[DFT-PBEsol] Sn2GeSi [P3m1] (remark: doubtful): density of states N(E) averaged over approximately EF ± 0.4 eV = 0.149 states/eV per atom
[DFT-PBE] SrNi2As2 [I4/mmm, no. 139]: mean atomic volume = 18.4 Å³/atom
[DFT-PBEsol] 3R-niobium diselenide, freestanding sheet, 4 layers (remark: doubtful: the result may have an error that comes from the set-up or the analysis): vacuum work function = 5.62 eV [experimental value: NbSe2 (P63/mmc): work function 5.9 eV]
[DFT (LDA)] In2GaN3 [P3m1, no. 156], Cd_Ga (site 1 of 2), 1 in 6: substitutional energy = 2.73 eV